Calculated properties

According to vdW-DF-cx, AlBN2 (Amm2) (at 4 GPa) has an average volume per atom of 10 Å³ per atom.
At the DFT (PBE) level, Li2TaNbO6 (R3) (+1% biaxial strain in the (11-20) plane) shows a strain energy Es of 1.393 meV atom⁻¹ and a direction-averaged in-plane stress σip (positive for tension) of 2.362 GPa.
At the r²SCAN+D4 level, a 2D slab of InS (-0.8% uniaxial strain in its plane, at right angles to a shortest lattice vector) shows a computed smallest direct gap of 2.267 eV.
According to PET-OMat-S (machine-learned potential), Zr3Sn3N8 (R-3m) has an elastic constant C44 of 75.55 GPa, a ν_VRH of 0.291, a polycrystalline longitudinal sound velocity of 6.657 km s⁻¹, a polycrystalline transverse sound velocity of 3.612 km s⁻¹ and a Debye temperature from elastic constants of 500.3 K.
According to HSE06@PBE, a 2D slab of AsPSi2 (-2% biaxial strain in its plane) has a valence band maximum below the vacuum level of 5.9 eV.
According to LDA (VWN), NbSSe (P-6m2) has a density of electronic states g(E) within roughly 0.2 eV on either side of the Fermi level of 0.903 states/eV per atom.
According to PBEsol+D3, SSe3Sn2 (C2/m) (+1% biaxial strain in the (100) plane) (remark: doubtful) has a hole effective mass mh* harmonically averaged over directions of 0.547 m₀.
According to MACE-MPA-0 (machine-learned potential), InNa (Pmmn) (remark: without LO-TO splitting) has a highest phonon wavenumber at q = 0 (without LO–TO splitting) of 163 cm⁻¹.
According to DFT-LDA, CoSb2 (Pnnm) has an E_f of -0.3 eV atom⁻¹. When CoSb2 (P21/c) is measured, the formation enthalpy is -54 kJ/mol (298 K).
According to DFT (r2SCAN), TiHfGe2Si2 (C2) has an average volume per atom of 16 Å³ per atom.
At the DFT (PBEsol) level, B2Ga2InP5 (I-4m2) shows a unit-cell parameter a of 3.579 Å, a lattice parameter c of 26.85 Å, a theoretical density of 4.159 g cm⁻³ and a mean nearest-neighbor separation of 2.180 Å.
At the PBE+D3(BJ) level, CdIMgP (P3m1) shows an E_f of -0.5 eV atom⁻¹.
At the WC level, Cd2CuGaS4 (Cm) (on the lattice of CuCd2GaSe4) shows a computed band-gap energy of 0.0 eV.
According to MACE-MPA-0+D3(BJ) (machine-learned potential), CdS2Sn (Cm) (remark: doubtful) has an average volume per atom of 22 Å³ per atom.
At the DFT-LDA level, cubic SrF2 (Fm-3m) (-1% biaxial strain in the (110) plane) shows a strain energy Es of 1.892 meV atom⁻¹ and a direction-averaged in-plane stress σip (positive for tension) of -1.447 GPa.
According to rev-vdW-DF2, HfTe4W (P2/m) has a theoretical density of 8.932 g cm⁻³, a mean nearest-neighbor separation of 2.789 Å, a unit-cell parameter a of 6.435 Å, a b-axis lattice constant of 3.717 Å, a lattice parameter c of 6.783 Å and a lattice angle β of the conventional cell of 90.31 °.
According to WC, AgAl3 (P-6m2) (remark: without LO-TO splitting) has a highest phonon wavenumber at q = 0 (without LO–TO splitting) of 323 cm⁻¹.
According to DFT (PBE), NiSe (Fm-3m) (at 3 GPa) has a computed band-gap energy of 0.0 eV.
At the PET-OMAD-S (machine-learned potential) level, WN (P63mc) (remark: without LO-TO splitting) shows a highest phonon wavenumber at q = 0 (without LO–TO splitting) of 784 cm⁻¹.
According to LAK, Sc2InY2N5 (R-3m) has an average volume per atom of 13 Å³ per atom.
At the MACE-MPA-0 (machine-learned potential) level, AuCu3Sn4 (P2/m) shows a minimum optical phonon frequency ω_min at the Γ point (imaginary modes negative) of 30.40 cm⁻¹.
At the rVV10 level, NbO8Ti3 (P2/m) (+3% biaxial strain in the (100) plane) (remark: doubtful) shows a density of electronic states g(E) within roughly 0.4 eV on either side of the Fermi level of 0.390 states/eV per atom.
According to DFT (PBE), Ag2FeLuO4 (C2/m) (remark: doubtful: the gap is so narrow that the bands may be inverted) has a hole effective mass mh* harmonically averaged over directions of 1.904 m₀.
According to MACE-MPA-0 (machine-learned potential), hexagonal GeMnNi (P63/mmc) (+3% uniaxial strain along [1-100]) has an average volume per atom of 13 Å³ per atom.
At the PBE+U level, CoLa2O10Ti3 (I-4m2) shows an average volume per atom of 13 Å³ per atom.
At the DFT (PBE) level, CaCu2O2 (I41/amd) (+1.6% uniaxial strain along [110], other dimensions held) (remark: doubtful) shows a σ_uniaxial (tensile > 0) of 1.408 GPa.
According to DFT (PBEsol), NV2 (I41/amd) has an average volume per atom of 10 Å³ per atom.
At the DFT (PBE) level, wurtzite MgTe (P63mc) (+2% biaxial strain in the (0001) plane) (remark: without LO-TO splitting) shows a highest phonon wavenumber at q = 0 (without LO–TO splitting) of 245 cm⁻¹.
According to rev-vdW-DF2, alpha-GeSe (-1% biaxial strain in the (100) plane) has a computed smallest direct gap of 0.752 eV. When unstrained GeSe (Pnma) is measured, the smallest direct gap is 1.15 eV (single crystal, room-temperature absorption).
According to PW91, AlAs2Ga (Cm) (-1.6% uniaxial strain along [100]) has a hole effective mass mh* harmonically averaged over directions of 0.165 m₀.
At the SCAN level, SbSc (Fm-3m) (on the lattice of ScSe) shows a density of electronic states g(E) within roughly 0.2 eV on either side of the Fermi level of 0.159 states/eV per atom and an avg. Fermi velocity vF of 8.429 10⁵ m/s.
According to DFT (PBE), MnCuCd2 (P4/mmm) (-2.4% biaxial strain in the (001) plane) has a magnetic moment per atom of 0.9 μB per atom.